r2SCAN, of the electrons alone, at long wavelengths predicts that ZrNbO4F (P2221) has a refractive index of 2.067 and a birefringence of 0.289.
the study of a defect in HSE06 (with r2SCAN's lattice and size correction) gives Ti on Lu's site in Lu3TaO7 (C2221) a defect's donor level by HSE06, below the conduction-band bottom of 1.90 eV, a defect's acceptor level by HSE06, above the valence-band top of 3.98 eV and a defect's deepest level by HSE06, from the nearer band edge of 1.90 eV.
HSE06+D3 predicts that CdGa₂Se₂S₂ (C2) has a formation energy of -0.78 eV per atom.
r²SCAN gives Mg at an interstitial site in Sc₃HfN₄ (Cmmm) a binding energy of one added Mg atom of -7.08 eV, a voltage for one added Mg atom of -3.54 V, a volume that one added Mg atom takes up of 15.3 Å³ and a change of the cell's net moment with one Mg atom added of 0.00 μB.
r²SCAN predicts that TbMnO3 (Pnma) has a volume of 11.3 Å³ per atom. In the lab, TbMnO3 (Pnma) shows a volume of 11.49 Å³/atom (diffraction).
a learned potential, on slabs that it relaxed and DFT didn't gives AgGaCr₄S₈ (F4̄3m) a mean surface energy of the equilibrium shape, from slabs that a learned potential relaxed and DFT didn't of 0.85 J/m², a share of the equilibrium shape on its main form of face, from slabs that a learned potential relaxed and DFT didn't of 60 %, a flatness of the equilibrium shape, from slabs that a learned potential relaxed and DFT didn't of 1, an elongation of the equilibrium shape, from slabs that a learned potential relaxed and DFT didn't of 1 and a sphericity of the equilibrium shape, from slabs that a learned potential relaxed and DFT didn't of 0.94.
r²SCAN predicts that K2CuVTe4 (Fddd) has a net magnetic moment of 0.00 μB per atom.
r²SCAN gives Ba3PdAs2 (R-3m) a net magnetic moment of 0.00 μB per atom.
r²SCAN predicts that the (101̄1) 1H-CaAlSi surface has a surface energy of 0.82 J/m².
r²SCAN predicts that LuGa(BO3)2 (R-3) has a density of 6.11 g/cm³, an energy above competing phases of 4 meV/atom and a cohesive energy of 6.49 eV/atom.
r²SCAN predicts that Na₂ZrN₂ (P3̄m1) has a density of 3.15 g/cm³, an energy above competing phases of 127 meV/atom, a cohesive energy of 4.34 eV/atom and a states at Fermi level of 0.24 per eV per atom.
HSE06 gives Er₂MgTe₄ (Fd3̄m) (remark: 4f levels left out) a calculated least direct gap of 1.29 eV.